Ga₄Se₃S [P6₃mc], +1.2% strain applied along the [11̄00] axis by DFT-LDA → theoretical bandgap energy 0.78 eV
tellurite (tellurium(IV) oxide), -1.5% (001) biaxial strain by rev-vdW-DF2 → theoretical bandgap energy 2.00 eV [measured: unstrained TeO2 (Pbca): optical gap 3.7 eV (optical absorption)]
ZrSi3C4 [Amm2] by MN15-L → theoretical bandgap energy 1.15 eV
MoW₃O₁₂ [I4mm], pressurized to 3 GPa by r2SCAN meta-GGA → theoretical bandgap energy 0.70 eV
BiWTi₂Zr₄ [Amm2] by r2SCAN+SOC → theoretical bandgap energy 0.00 eV
XeC₂O₄F₂ [C2/m], pressurized to 3 GPa by SCAN+rVV10 → theoretical bandgap energy 3.24 eV
In₅Au₆ [C2/m] by r2SCAN+SOC → theoretical bandgap energy 0.00 eV
Sn₄AgCo₂ [R3̄m] by DFT-LDA → theoretical bandgap energy 0.00 eV
Zn₄P₂BrCl [I4̄] by HSE12s → theoretical bandgap energy 2.94 eV
Ta₅TiGe₃ [R3], +0.8% (0001) biaxial strain by HSE06 hybrid DFT → theoretical bandgap energy 0.00 eV
Sc5BiSe4 [Immm] by SCAN+rVV10 → theoretical bandgap energy 0.00 eV
InScS₂ [R3m] by DFT-LDA → theoretical bandgap energy 0.16 eV
cesium tetrafluoroarsenite (CsAsF₄) [C2] by HSE06 hybrid DFT → theoretical bandgap energy 6.23 eV
Mg₃Hg₃SSe₅ [P3m1] by HSEsol → theoretical bandgap energy 0.74 eV
C₂₂H₃₂S₄ [P1̄] by DD-PBE0 → theoretical bandgap energy 3.95 eV
Co₆CrY [P4/mmm] by r2SCAN meta-GGA (remark: doubtful) → theoretical bandgap energy 0.00 eV